Calculated properties

formula  symmetry  case  functional  remark  result  experiment
MgTi2Ir3  P4/mmm  -  DFT-HSE06  -  calculated band gap 0.00 eV  -
In5GaAs2Sb4  C2  -  DFT-PBEsol  -  formation energy -0.11 eV/atom  -
CsInZrF6  C2  -  DFT-r2SCAN  doubtful: it relaxed to a cell whose proportions differ from the given one's by over 8%  electron effective mass 1.32 m_e  -
InAl4P3N2  R3m  -  DFT-PBEsol  -  calculated band gap 0.00 eV  -
Ag2PS3  Imm2  -  HSEsol  -  volume 20.7 Å³/atom  Ag2PS3 (P212121): volume 20.21 Å³/atom (diffraction)
CoPtAl2  Pmc21  -  optPBE-vdW  -  formation energy -0.62 eV/atom  -
CuInGeS4  I-4  (100) in-plane biaxial strain of +2%  DFT-HSE06  -  calculated band gap 2.25 eV  -
Ga3Al2P4Bi  R3m  -  DFT-HSE06  -  density of states within about 0.2 eV of the Fermi level 0.055 states/eV per atom  -
Cu2SiS3  Imm2  -  DFT-HSE06  doubtful: it includes the strain energy of another functional's geometry  formation energy -0.57 eV/atom  -
MgPtPd2  P4/mmm  -  PBEsol+DMFT  -  largest lasting moment of a d shell in the paramagnet 0.043 μB; largest instantaneous moment of a d shell 0.614 μB; mass enhancement of the quasiparticles 1.035  -
BaLaCu4  P6/mmm  -  DFT-r2SCAN  without LO-TO splitting  highest zone-center phonon 160 cm-1  -
BaCd5  P6/mmm  on the lattice of BaAg5  DFT-r2SCAN  -  resistivity at 300 K 15.6 μΩ cm  -
NiCu3  Pm-3m  at the lattice parameters of NiPt3  r²SCAN+SOC  doubtful  density of states within about 0.2 eV of the Fermi level 0.600 states/eV per atom  -
SrCaAsBr  R3m  -  DFT-PBEsol  -  elastic constant C13 19.32 GPa; elastic constant C33 46.03 GPa; elastic constant C44 17.56 GPa; Poisson's ratio (Hill average) 0.255; longitudinal speed of sound in a polycrystal 3.825 km/s; transverse speed of sound in a polycrystal 2.195 km/s  -
In4AsPSb2  Cm  +3.6% shear strain between [010] and [100]  PET-OMat-S (machine-learned potential)  -  energy relative to the unstrained cell 2.385 meV/atom; shear stress 0.648 GPa  -
WCu4Al  Cmmm  -  DFT-PBEsol  without LO-TO splitting  highest zone-center phonon 357 cm-1  -